Simulation summary

We ran r²SCAN on hexagonal InN (-1.5% (10-10) biaxial strain) and found that its lattice constant c is 5.642 Å, its density is 6.954 g/cm³, its mean distance to the nearest neighbour is 2.152 Å, its shortest distance from In to its first shell of neighbours is 2.152 Å, its longest distance from In to its first shell of neighbours is 2.160 Å and its strain normal to the (10-10) plane is 1.369 %. In experiments on unstrained InN (P63mc), the density is 6.88 g/cm³. In experiments on unstrained InN (wurtzite, P63mc), a = 3.54, c = 5.71 Å.

We ran r²SCAN on B6P2AsSb3 (P3m1, trigonal) (-2.4% (10-10) biaxial strain) and found that its lattice constant c is 16.91 Å, its density is 5.388 g/cm³, its mean distance to the nearest neighbour is 2.049 Å, its shortest distance from B to its first shell of neighbours is 1.923 Å, its longest distance from B to its first shell of neighbours is 2.246 Å and its strain normal to the (10-10) plane is 0.747 %.

When NbWSiC3 (P3m1, trigonal) (+0.8% (10-10) biaxial strain) is calculated with r²SCAN, the lattice constant c is 8.538 Å, the density is 7.526 g/cm³, the mean distance to the nearest neighbour is 1.983 Å, the shortest distance from Nb to its first shell of neighbours is 2.058 Å, the longest distance from Nb to its first shell of neighbours is 2.107 Å and the strain normal to the (10-10) plane is -0.555 %.

When V2GaC MAX phase (+1.2% uniaxial strain parallel to [11-20]) is calculated with r²SCAN, the lattice constant c is 12.73 Å, the density is 6.428 g/cm³, the mean distance to the nearest neighbour is 2.178 Å, the shortest distance from V to its first shell of neighbours is 2.007 Å, the longest distance from V to its first shell of neighbours is 2.017 Å and the mean transverse strain is -0.265 %. When unstrained V2GaC (MAX phase, P63/mmc) is measured, a = 2.93, c = 12.84 Å. When unstrained V2GaC (P63/mmc) is measured, the density is 6.39 g/cm³ (theoretical density from lattice parameters).

We ran HSE06+D3 on F (Cmce, orthorhombic) and found that its lattice constant c is 6.762 Å, its density is 2.027 g/cm³, its mean distance to the nearest neighbour is 1.389 Å, its shortest distance from F to its first shell of neighbours is 1.389 Å and its longest distance from F to its first shell of neighbours is 1.389 Å. In the lab, F2 (solid) shows a density of 1.9 g/cm³.

We ran r²SCAN on GeSi10C (P3m1) (-0.75% biaxial strain in the (11-20) plane) and found that its lattice constant c is 18.31 Å, its density is 2.727 g/cm³, its mean distance to the nearest neighbour is 2.236 Å, its shortest distance from C to its first shell of neighbours is 1.904 Å, its longest distance from C to its first shell of neighbours is 1.904 Å and its strain normal to the (11-20) plane is 0.494 %.

We ran r2SCAN+D3(BJ) on Ga4TeS3 (P3m1, trigonal) (-0.75% (0001) biaxial strain) (remark: doubtful) and found that its lattice constant c is 15.94 Å.

We ran r²SCAN on Lu2C3N6 (R-3c, rhombohedral) (-0.8% uniaxial strain parallel to [1-100]) and found that its lattice constant c is 29.48 Å, its density is 4.684 g/cm³, its mean distance to the nearest neighbour is 1.413 Å, its shortest distance from N to its first shell of neighbours is 1.221 Å, its longest distance from N to its first shell of neighbours is 1.221 Å and its mean transverse strain is 0.264 %. As measured, unstrained Lu2C3N6 (R-3c) has a = 6.267, c = 29.367 Å (293 K, diffraction).

We ran r2SCAN+rVV10 on GeBi4STe6 (P-3m1, trigonal) (remark: doubtful: two programs disagree under rVV10) and found that its lattice constant c is 24.07 Å.

We ran r2SCAN+D3(BJ) on Bi3S3O2 (I4/mmm) (+1.5% uniaxial strain along [100]) and found that its lattice constant c is 42.30 Å, its density is 7.607 g/cm³, its mean distance to the nearest neighbour is 2.398 Å, its shortest distance from O to its first shell of neighbours is 2.326 Å, its longest distance from O to its first shell of neighbours is 2.352 Å and its mean transverse strain is -0.520 %. Measurements on unstrained Bi3S3O2 (I4/mmm) find a = 3.967, c = 41.285 Å (diffraction).

When CaCuF6 (R-3, rhombohedral) (+0.8% (0001) biaxial strain) is calculated with r²SCAN, the lattice constant c is 14.12 Å, the density is 3.467 g/cm³, the mean distance to the nearest neighbour is 1.876 Å, the shortest distance from Cu to its first shell of neighbours is 1.818 Å, the longest distance from Cu to its first shell of neighbours is 1.818 Å and the strain normal to the (0001) plane is -0.540 %.

When Cs2MgH4 (I4/mmm, tetragonal) (-1.2% (100) biaxial strain) is calculated with r²SCAN, the lattice constant c is 14.67 Å, the density is 3.633 g/cm³, the mean distance to the nearest neighbour is 2.305 Å, the shortest distance from Mg to its first shell of neighbours is 1.930 Å, the longest distance from Mg to its first shell of neighbours is 2.161 Å and the strain normal to the (100) plane is 0.706 %. In experiments on unstrained Cs2MgH4 (I4/mmm), a = 4.326, c = 14.76 Å (X-ray and neutron powder diffraction at ambient conditions).

We ran r2SCAN+rVV10 on AlSiTe (R-3m, rhombohedral) (remark: doubtful: two programs disagree under rev-vdW-DF2) and found that its lattice constant c is 35.39 Å.

When Ga5P3Sb2 (I-4m2, tetragonal) is calculated with r²SCAN (remark: doubtful: two programs disagree under PBEsol), the lattice constant c is 28.63 Å.

When OsTl2 (I4/mmm, tetragonal) is calculated with r²SCAN (remark: doubtful), the lattice constant c is 13.02 Å.

When wurtzite ZnSe (P63mc, hexagonal) (-1.5% (10-10) biaxial strain) is calculated with r²SCAN, the lattice constant c is 6.473 Å, the density is 5.361 g/cm³, the mean distance to the nearest neighbour is 2.436 Å, the shortest distance from Se to its first shell of neighbours is 2.436 Å, the longest distance from Se to its first shell of neighbours is 2.448 Å and the strain normal to the (10-10) plane is 1.247 %. As measured, unstrained ZnSe (wurtzite, P63mc) has a = 3.996, c = 6.55 Å and a density of 5.26 g/cm³ (300 K).

We ran HSE06 on KIF2 (P63/mmc, hexagonal) (-3% (10-10) biaxial strain) and found that its lattice constant c is 12.24 Å, its density is 3.273 g/cm³, its mean distance to the nearest neighbour is 2.248 Å, its shortest distance from K to its first shell of neighbours is 2.709 Å, its longest distance from K to its first shell of neighbours is 2.774 Å and its strain normal to the (10-10) plane is 2.914 %.

We ran r²SCAN on MgLa2GeO6 (R-3) (+2% uniaxial strain along [11-20]) and found that its lattice constant c is 13.29 Å, its density is 6.597 g/cm³, its mean distance to the nearest neighbour is 2.023 Å, its shortest distance from O to its first shell of neighbours is 1.891 Å, its longest distance from O to its first shell of neighbours is 2.068 Å and its mean transverse strain is -0.493 %.

When NaScPb2O6 (R3) (+1% biaxial strain in the (10-10) plane) is calculated with r²SCAN, the lattice constant c is 14.89 Å, the density is 7.149 g/cm³, the mean distance to the nearest neighbour is 2.135 Å, the shortest distance from Pb to its first shell of neighbours is 2.125 Å, the longest distance from Pb to its first shell of neighbours is 2.298 Å and the strain normal to the (10-10) plane is -0.844 %.

When TiPd7 (I4/mmm, tetragonal) (+2.4% (100) biaxial strain) is calculated with r²SCAN, the lattice constant c is 15.98 Å, the density is 10.91 g/cm³, the mean distance to the nearest neighbour is 2.710 Å, the shortest distance from Ti to its first shell of neighbours is 2.685 Å, the longest distance from Ti to its first shell of neighbours is 2.786 Å and the strain normal to the (100) plane is -3.190 %.

When Al5As2Sb3 (R-3m, rhombohedral) (-3% (11-20) biaxial strain) is calculated with r²SCAN, the lattice constant c is 48.32 Å, the density is 5.234 g/cm³, the mean distance to the nearest neighbour is 2.647 Å, the shortest distance from Sb to its first shell of neighbours is 2.760 Å, the longest distance from Sb to its first shell of neighbours is 2.885 Å and the strain normal to the (11-20) plane is 2.886 %.

When InB4NAs4 (R3m, rhombohedral) (+2.4% (10-10) biaxial strain) is calculated with r²SCAN, the lattice constant c is 43.17 Å, the density is 5.308 g/cm³, the mean distance to the nearest neighbour is 1.990 Å, the shortest distance from B to its first shell of neighbours is 1.553 Å, the longest distance from B to its first shell of neighbours is 2.119 Å and the strain normal to the (10-10) plane is -0.804 %.

When Ga9NAs8 (P31m, trigonal) (+1.6% (10-10) biaxial strain) is calculated with r²SCAN, the lattice constant c is 9.743 Å, the density is 5.272 g/cm³, the mean distance to the nearest neighbour is 2.318 Å, the shortest distance from N to its first shell of neighbours is 2.060 Å, the longest distance from N to its first shell of neighbours is 2.080 Å and the strain normal to the (10-10) plane is -0.823 %.

We ran r²SCAN on Cs4TlCl5 (I4) (-1.2% uniaxial strain along [100]) and found that its lattice constant c is 6.965 Å, its density is 3.713 g/cm³, its mean distance to the nearest neighbour is 3.280 Å, its shortest distance from Tl to its first shell of neighbours is 2.979 Å, its longest distance from Tl to its first shell of neighbours is 3.289 Å and its mean transverse strain is 0.345 %.

When GaAlN2 (P4/mmm, tetragonal) (+2% (100) biaxial strain) is calculated with r²SCAN, the lattice constant c is 4.223 Å, the density is 5.659 g/cm³, the mean distance to the nearest neighbour is 2.082 Å, the shortest distance from N to its first shell of neighbours is 2.082 Å, the longest distance from N to its first shell of neighbours is 2.111 Å and the strain normal to the (100) plane is -0.623 %.

We ran HSE06 on Mg2CuAlSe4 (I-42m, tetragonal) (+3% (100) biaxial strain) and found that its lattice constant c is 11.83 Å, its density is 3.841 g/cm³, its mean distance to the nearest neighbour is 2.469 Å, its shortest distance from Se to its first shell of neighbours is 2.416 Å, its longest distance from Se to its first shell of neighbours is 2.585 Å and its strain normal to the (100) plane is -3.985 %.

We ran HSE06 on Li2GeSSe2 (Imm2) (remark: doubtful: two programs disagree under PBEsol) and found that its lattice constant c is 5.868 Å.

We ran r2SCAN+D3(BJ) on HfSn2Se6 (R-3, rhombohedral) (+2.4% uniaxial strain parallel to [11-20]) and found that its lattice constant c is 18.68 Å, its density is 6.161 g/cm³, its mean distance to the nearest neighbour is 2.699 Å, its shortest distance from Hf to its first shell of neighbours is 2.695 Å, its longest distance from Hf to its first shell of neighbours is 2.727 Å and its mean transverse strain is -0.651 %.

When ZrTiNi2Ge2 (R3m) is calculated with HSE06 (remark: doubtful: two programs disagree under PBEsol), the lattice constant c is 19.89 Å.

We ran r²SCAN on SrCaBr2 (R-3m, rhombohedral) (+1.5% uniaxial strain parallel to [1-100]) and found that its lattice constant c is 29.22 Å, its density is 2.934 g/cm³, its mean distance to the nearest neighbour is 3.080 Å, its shortest distance from Br to its first shell of neighbours is 3.046 Å, its longest distance from Br to its first shell of neighbours is 3.180 Å and its mean transverse strain is -0.348 %.

When Rb2HgGeSe4 (I-42m, tetragonal) (-1.5% (100) biaxial strain) is calculated with r²SCAN, the lattice constant c is 6.888 Å, the density is 5.342 g/cm³, the mean distance to the nearest neighbour is 2.687 Å, the shortest distance from Hg to its first shell of neighbours is 2.709 Å, the longest distance from Hg to its first shell of neighbours is 2.709 Å and the strain normal to the (100) plane is 0.909 %.

We ran r²SCAN on BaPdSiGe2 (I4mm) (+1% biaxial strain in the (100) plane) and found that its lattice constant c is 10.30 Å, its density is 6.502 g/cm³, its mean distance to the nearest neighbour is 2.720 Å, its shortest distance from Ge to its first shell of neighbours is 2.550 Å, its longest distance from Ge to its first shell of neighbours is 2.696 Å and its strain normal to the (100) plane is -0.933 %.